DFT results

Compound; Symmetry; System; Theory; Remark; Result; observed
CsBC2F8; P2_1/m, no. 11; -; HSE; -; "calculated widest DOS gap near the Fermi level E_F 8.608 eV; calculated energy gap between occupied and unoccupied states 8.608 eV"; -
V2WFe; Fm-3m; neutral W-on-Fe antisite, 32-atom cell; HSE; -; mean density of states in a window of roughly ±0.4 eV centred on E_F 0.348 states/eV per atom; -
Hf2VC3; I4/mmm, no. 139; -; SevenNet-0 (machine-learned potential); -; incompressibility 266 GPa; -
Ba4SiGe; R-3m, no. 166; -; r2SCAN+D3(BJ)-ATM; -; cell volume per atom 42.0 Å^3/atom; -
MnCr2WO8; Cmmm, no. 65; neutral Cr vacancy, calculated in a cell of 24 atoms; AM05; not the ground state; "mean density of states in a window of roughly ±0.4 eV centred on E_F 0.443 states/eV per atom; near-E_F spin polarization 29.31 %; net magnetic moment of the simulation cell (spin only) 11.05 μB; largest single-site spin moment (m_max) 2.773 μB"; -
Sc6PtSe2; P-62m, no. 189; neutral Sc vacancy (11-fold site), calculated in a cell of 27 atoms; HISS; -; mean density of states in a window of roughly ±0.4 eV centred on E_F 0.625 states/eV per atom; -
CdZn3Te4; Cm, no. 8; (010) facet, 8.7 Å thick film; r²SCAN; -; surface energy per unit area 0.28 J/m²; -
Ta4NiPt; I422, no. 97; -; GGA-PBEsol; -; cell volume per atom 16.3 Å^3/atom; -
FeCo2Ni2; I4mm, no. 107; -; GGA-PBEsol; -; E_form -0.01 eV atom⁻¹; -
HRhS2; Pmn2_1, no. 31; two-dimensional structure, layer count 3; HSE06+D3; -; conduction band minimum below the vacuum level 4.53 eV; -
Ga4TeSe2S; P3m1, no. 156; -; r2SCAN+D3(BJ); -; "unit-cell parameter a 3.799 Å; c 16.07 Å"; -
SrBiBS4; P-1; neutral Sr vacancy, 28-atom cell, from the pure elements; MACE-MPA-0 (machine-learned potential); -; E_form 5.70 eV; -
CdZn2S3; Cc; (010) surface, 5.9 Å film; r²SCAN; -; "⟨d_NN⟩ 2.305 Å; height difference between the highest and lowest nuclei in the film 4.068 Å; minimum interatomic distance 2.245 Å"; -
TlCdInBr6; -; thin (11-20)-oriented layer, with a thickness of about 10 Å; HISS+SOC; -; calculated min. direct gap 4.086 eV; -
HfZrSn; P4/nmm, no. 129; -; r²SCAN; -; cell volume per atom 22.7 Å^3/atom; -
HfMoGe; Pnma, no. 62; (001) facet, 8.3 Å thick film; GGA-PBEsol; -; work function 4.41 eV; -
Hf3ZrC2N2; C2/m, no. 12; neutral Hf vacancy (next to 3 C and 3 N), 32-atom cell, μ_i = μ_i(pure element); BLYP; doubtful: it includes the strain energy of another functional's geometry; E_form 3.99 eV; -
orthorhombic mercury(II) oxide; -; -; r2SCAN+D3(BJ); -; "unit-cell parameter a 6.640 Å; cell length b 5.531 Å; c 3.540 Å"; a = 6.612, b = 5.52, c = 3.521 Å (on the paper's own axes)
Zr2Ti2NbN5; R3m; neutral Zr-on-Nb antisite, 40-atom cell; MGGAC; doubtful: the cells may differ in a second way, such as a distortion that only some of them made, so their differences needn't come from the stated change; mean density of states in a window of roughly ±0.4 eV centred on E_F 0.365 states/eV per atom; -
ScMnGe; P4/nmm, no. 129; -; HSE; -; calculated energy gap 0.00 eV; -
Zn2VO4; Imma, no. 74; In substituting for Zn (6-fold site), sublattice concentration 1/8; GGA-PBEsol; -; substitution energy 0.23 eV; -
In3BiTe4; Pmmn, no. 59; Zn substituting for In (site 2 of 2), sublattice concentration 1/12; GGA-PBEsol; -; "unit-cell parameter a 6.220 Å; cell length b 12.45 Å; c 6.220 Å; ⟨d_NN⟩ (dopant site, 6-fold coordination) 2.954 Å; change in cell volume per atom -1.305 %"; -
RhNi; I4_1/amd, no. 141; (100) facet, 3.6 Å thick film; PET-OMat-S (machine-learned potential); -; surface energy per unit area 2.27 J/m²; -
Hg3ZnSe2Te2; Pm, no. 6; S substituting for Te (next to 4 Hg), sublattice concentration 1/8; B3LYP; doubtful; "calculated widest DOS gap near the Fermi level E_F 0.485 eV; calculated energy gap between occupied and unoccupied states 0.485 eV"; -